| Crystal | Space group | Theory | Volume [Å^3/atom] | observed |
|---|---|---|---|---|
| Ni2PtCu2Al5 intermetallic | #123 | r²SCAN | 12.7 | - |
| Sr2CdS3 | P-3m1 | r2SCAN+rVV10 | 24.6 | - |
| La8MoO32PtTa6 | #1 | r²SCAN | 13.7 | - |
| α-Zn2V2O7 | C2/c | r2SCAN+rVV10 | 12.8 | Zn2V2O7 (C2/m): volume = 12.71 Å³/atom (diffraction) |
| Ti19Ge4N16 | R-3m | GGA-PBEsol | 10.5 | - |
| Mg3CdS4 | Pmn21 | r2SCAN+rVV10 | 23.0 | - |
| CaGeO3 | C2/c | r²SCAN | 13.4 | CaGeO3 (Pnma): volume = 10.32 Å³/atom (diffraction) |
| magnesium aluminum oxide (MgAl2O4) | #160 | r²SCAN | 9.5 | MgAl2O4 (Fd-3m): volume = 9.87 Å³/atom (diffraction) |
| alpha-CuInSe2 | - | r²SCAN | 24.6 | volume = 24.24 Å³/atom (diffraction) |
| V2FePd3 | P4/mmm | r²SCAN | 14.0 | - |
| cubic Laves phase Al2Ho | - | r²SCAN | 19.8 | - |
| magnesium cadmium beryllium sulfide (Mg2CdBeS4) | #31 | r2SCAN+rVV10 | 20.7 | - |